According to r2SCAN meta-GGA, SiGe (space group P6_3/mmc) has a formation energy of 0.47 eV/atom.
According to DFT-LDA, LaTe2 (space group P4/nmm) (remark: doubtful: it includes the strain energy of another functional's geometry) has a formation energy of -1.43 eV/atom.
When FeGe2 (I4/mcm) is measured, the ordered moment is 1 μB (for Fe, 4.2 K, approximate). According to DFT (PBE), FeGe2 (space group Fmmm) has a density of states within about 0.4 eV of the Fermi level of 0.464 states/eV per atom and a largest spin moment on one atom of 1.453 μB.
At the PBE0@PBE level, vacancy-ordered double perovskite K2SnBr6 (space group Fm-3m) shows a calculated smallest direct gap of 2.993 eV.
According to SevenNet-0+D3(BJ) (machine-learned potential), GeSi3O8 (space group P312) (P312 order with 50% unlike pairs) has a formation energy of -2.53 eV/atom.
In the lab, SnO (P4/nmm) shows a volume of 17.46 Å³/atom (diffraction). According to optB86b-vdW, SnO (space group Pmn21) (remark: doubtful) has a volume of 18.3 Å³/atom.
At the PET-OMat-S (machine-learned potential) level, NaVO2 (space group C2/m) (remark: doubtful: the cell is unstable against strain in DFT) shows a bulk modulus of 111 GPa.
According to DFT-LDA, Ni2CuSn (space group F-43m) (at 3 GPa) has a density of states within about 0.2 eV of the Fermi level of 0.519 states/eV per atom and a mean Fermi velocity of 6.476 10⁵ m/s.
At the DFT-LDA level, Ga3PAsSb (space group Imm2) shows a volume of 22.9 Å³/atom.
At the PBE+U level, Bi3MnO6 (space group P31c) shows a volume of 15.8 Å³/atom.
Experimentally, unstrained Te2GeO6 (P21/c) has a volume of 14.81 Å³/atom (293 K, diffraction). At the DFT (PBEsol) level, Te2GeO6 (space group P2_1/c) (+1% uniaxial strain along [001]) shows a volume of 14.7 Å³/atom.
According to GFN1-xTB (tight binding), ZrSi6C7 (space group R3m) has a calculated smallest direct gap of 1.189 eV.
According to r2SCAN meta-GGA, Pd2NiB3 (space group Cmcm) (+1% uniaxial strain along [010]) has a density of states within about 0.4 eV of the Fermi level of 0.292 states/eV per atom.
According to PW91, InGaAl2N4 (space group Pm) (+1.5% shear strain between [001] and [010]) has a calculated band gap of 1.69 eV.
At the r2SCAN meta-GGA level, Al5P4As (space group Cm) shows a volume of 20.9 Å³/atom.
When NiSi (Pnma) is measured, the formation enthalpy is -85.9 kJ/mol. According to LAK, NiSi (space group P6_3/mmc) (remark: doubtful: it includes the strain energy of another functional's geometry) has a formation energy of 0.17 eV/atom.
When unstrained ZrTiO4 (alloy, Pbcn) is measured, the band gap is 3.65 eV (diffuse reflectance at room temperature). According to GW (G0W0@PBEsol), ZrTiO4 (space group I-4m2) (-1.5% uniaxial strain along [001]) has a calculated smallest direct gap of 4.096 eV.
According to DFT (PBEsol), Pb2TiNbO6 (space group P4/mmm) has a density of 8.554 g/cm³, a mean distance to the nearest neighbour of 2.131 Å, a lattice constant a of 3.984 Å, a lattice constant c of 7.962 Å and a mean distance from the Nb site to its 6 nearest neighbours of 1.998 Å.
Measurements on unstrained BaSnF4 (tetragonal, P4/nmm) find a = 4.36, c = 11.409 Å (powder, precipitated and leached in water, crystallites about 7 by 21 nm, X-ray diffraction) and a density of 5.15 g/cm³ (X-ray density). According to PBE+D3(BJ), t-BaSnF4 (-0.8% biaxial strain in the (001) plane) has a lattice constant a of 4.360 Å, a lattice constant c of 10.99 Å, a density of 5.280 g/cm³, a mean distance to the nearest neighbour of 2.341 Å, a shortest distance from Sn to its first shell of neighbours of 2.101 Å and a longest distance from Sn to its first shell of neighbours of 2.275 Å.
According to DFT (PBEsol), CrInF5 (space group Immm) (remark: doubtful) has a density of 4.124 g/cm³, a mean distance to the nearest neighbour of 1.986 Å, a lattice constant a of 4.017 Å, a lattice constant c of 8.001 Å and a mean distance from the In site to its 6 nearest neighbours of 2.057 Å.
According to DFT (PBEsol), RuPd2NiSi4 (space group Pm) (-2.4% uniaxial strain along [100]) has a volume of 13.4 Å³/atom.
At the PET-OMat-S (machine-learned potential) level, HgMnTe2 (space group Pmmm) shows a formation energy of -0.01 eV/atom.
According to r2SCAN meta-GGA, a sheet of GaTe (on the lattice of GaSe) has an ionization energy of 4.66 eV.
According to HSE06 hybrid DFT, Al3TaO7 (space group C222_1) has a calculated smallest direct gap of 4.563 eV.